DFT results

formula & space group & system & measured & method & remark & result \\
\hline
cubic LiCu$_{3}$ & Pm-3m & +3.6% shear, axes [110] and [001] & - & WC & - & calculated electronic band gap 0.00 eV \\
NbRu2In & Fm-3m & - & - & r²SCAN & - & volume per atom 15.9 Å³/atom \\
orthorhombic Mg$_{3}$O$_{2}$Se & Immm & - & - & SevenNet-0 (machine-learned potential) & without LO-TO splitting & maximum zone-center phonon frequency (no LO-TO splitting) 365 cm^-1 \\
YGaN2 & P2/m & - & - & HSE06 & - & calculated minimum direct band gap 2.037 eV; modulus of rigidity (Hill average) 85.88 GPa; Hill-averaged Young's modulus 222.0 GPa; polycrystalline Poisson's ratio ν (Hill average) 0.292; longitudinal sound velocity v$_{l}$ (polycrystalline) 6.754 km/s; isotropic aggregate V$_{S}$ 3.658 km/s \\
MgPbCdSnTe4 & P2/m & - & - & r²SCAN & - & softest optical mode frequency at q = 0 (negative if unstable) 30.67 cm^-1 \\
orthorhombic BaCaMgTe$_{3}$ & Cmcm & (100) in-plane biaxial strain of +1.5% & - & HSE06 & - & calculated minimum direct band gap 2.432 eV \\
antiperovskite Sr$_{3}$SnO & - & [001] axis strained uniaxially by -1.6% & - & MACE-MPA-0+D3(BJ) (machine-learned potential) & - & volume per atom 26.3 Å³/atom \\
rhombohedral Li$_{4}$AgCl$_{5}$ & R-3m & - & - & r²SCAN & - & volume per atom 17.7 Å³/atom \\
VFe4Pd & F-43m & - & - & r2SCAN+rVV10 & doubtful & electronic DOS in a window of about ±0.2 eV centered on the Fermi energy 0.589 states/eV per atom; spin polarization P close to the Fermi level -54.85 %; maximum site-projected spin moment 2.736 μB \\
InGaN2 & P3m1 & - & - & PET-OMAD-S (machine-learned potential) & without LO-TO splitting & maximum zone-center phonon frequency (no LO-TO splitting) 640 cm^-1 \\
η-Ti3N2 & R-3m & - & - & PET-OMat-S (machine-learned potential) & without LO-TO splitting & maximum zone-center phonon frequency (no LO-TO splitting) 538 cm^-1 \\
cubic MgTi$_{2}$O$_{4}$ & Fd-3m & (110) in-plane biaxial strain of +3% & - & LDA+U & - & electronic DOS in a window of about ±0.4 eV centered on the Fermi energy 0.571 states/eV per atom \\
trigonal Ca$_{2}$CdP$_{2}$ & P3m1 & - & Ca2CdP2 (Cmc21): optical gap 1.98 eV (at an unstated temperature, by optical measurements) & TASK & - & calculated minimum direct band gap 1.805 eV \\
tetragonal HfTi$_{2}$Li$_{3}$ & P4/mmm & - & - & HSE06 & - & electronic DOS in a window of about ±0.2 eV centered on the Fermi energy 0.501 states/eV per atom; spin polarization P close to the Fermi level -7.38 %; maximum site-projected spin moment 1.211 μB \\
Ta3Cr2 & I4/mmm & - & - & PET-OMat-S (machine-learned potential) & without LO-TO splitting & maximum zone-center phonon frequency (no LO-TO splitting) 271 cm^-1 \\
triclinic InPOS$_{3}$ & P1 & - & - & PBEsol & - & static k value 8.4 \\
monoclinic Sr$_{3}$La$_{3}$P$_{3}$TeSe$_{2}$ & Cm & - & - & MS2 & doubtful: it includes the strain energy of another functional's geometry & E$_{f}$ -1.80 eV atom⁻¹ \\
orthorhombic ordered ZnS$_{0.25}$Se$_{0.5}$Te$_{0.25}$ & Pmm2 & - & - & PBEsol & - & bulk modulus B 63 GPa \\
orthorhombic Mo$_{2}$CSi & Pmn2$_{1}$ & - & - & r²SCAN & - & electron-phonon coupling parameter 0.967; electronic MFP λ$_{e}$ (T = 300 K) 1.980 nm \\
ZrRuRh2B & P4/mmm & - & - & revTPSS & - & electronic DOS in a window of about ±0.2 eV centered on the Fermi energy 0.587 states/eV per atom \\
cubic HfCu$_{3}$ & Pm-3m & lattice parameters set to VCu$_{3}$ values & - & SevenNet-0 (machine-learned potential) & - & softest optical mode frequency at q = 0 (negative if unstable) 154.3 cm^-1 \\
Zn5Se3STe & Cm & +2% biaxial strain in the (001) plane, other dimensions held & - & PBEsol & - & softest optical mode frequency at q = 0 (negative if unstable) 50.42 cm^-1 \\
rhombohedral ordered In$_{0.2}$Al$_{0.8}$P$_{0.8}$Sb$_{0.2}$ & R3m & [11-20] axis strained uniaxially by -1.5% & - & PET-OMat-S (machine-learned potential) & - & E$_{strain}$ 1.577 meV atom⁻¹; uniaxial normal stress (compression negative) -1.411 GPa \\
tetragonal Y$_{3}$AgAuIn & I4/mmm & - & - & HSE06 & - & E$_{f}$ -0.64 eV atom⁻¹ \\